Q: What does GFN1-xTB (tight binding) give for V4C3 (vanadium carbide) (space group Cmmm, No. 65)?
A: The arithmetic mean of the Voigt and Reuss shear moduli is 82.08 GPa, the VRH Young's modulus is 212.6 GPa, the polycrystalline Poisson's ratio ν (Hill average) is 0.295, the longitudinal sound velocity vl (polycrystalline) is 6.941 km/s, the polycrystalline transverse sound velocity is 3.741 km/s and the ΘD (elastic) is 583.0 K.

Q: What does PET-OMat-S+D3(BJ) (machine-learned potential) give for CsRbPb2Cl6 (cesium rubidium lead chloride) (space group Pmn2_1, No. 31) (remark: without LO-TO splitting)?
A: The highest Γ-point phonon frequency is 217 cm-1.

Q: What does PBEsol give for ReFeB2 (rhenium iron boride) (space group Amm2, No. 38) (remark: without LO-TO splitting)?
A: The highest Γ-point phonon frequency is 751 cm-1.

Task: estimate the N12 result for Sc2O2S (space group P-3m1, No. 164).
Answer: reciprocal of the direction-averaged inverse hole effective mass 0.713 m0, arithmetic mean of the Voigt and Reuss shear moduli 77.30 GPa, VRH Young's modulus 198.0 GPa, c11 247.2 GPa and c12 108.4 GPa

Task: estimate the r²SCAN+rVV10 result for BaPdP (barium palladium phosphide) (space group P-6m2, No. 187).
Answer: formation energy per atom -1.07 eV/atom

Q: What does LDA give for HgPbS2 (mercury lead sulfide) (space group P-4m2, No. 115) (under 2 GPa pressure)?
A: The cell volume per atom is 27.8 A^3/atom.

Task: estimate the PBEsol result for eta-Mn3N2 (uniaxial [001] strain of -1.6%).
Answer: mean density of states in a window of roughly ±0.4 eV centred on EF 0.651 states/eV per atom, highest Γ-point phonon frequency of the simulation cell 656.2 cm-1 and largest local spin magnetic moment μ_spin 2.398 μ_B
Measurements on unstrained Mn3N2 (I4/mmm) find an ordered moment of 3.4 μB (for Mn, 11 K, neutron powder diffraction).

Task: estimate the LDA result for cubic CdO2 (space group Pa-3).
Answer: cell volume per atom 12.1 A^3/atom

Task: estimate the r²SCAN+D4 result for In3Al3Sb2As4 (space group P3m1) (at 4 GPa).
Answer: cell volume per atom 26.0 A^3/atom

Q: What does PBEsol give for Zn2SeTe (space group P4/mmm)?
A: The incompressibility is 72 GPa.

Task: estimate the PET-OMAD-S+D3(BJ) (machine-learned potential) result for Sb3GaS4Te2 (space group Cm, No. 8) (remark: doubtful: this method may have relaxed the cell to another structure than the given one).
Answer: incompressibility 52 GPa

Q: What does HSE06 give for Cd2SnO4 (cadmium tin oxide) (space group C2/m, No. 12)?
A: The calculated E_gap is 1.95 eV.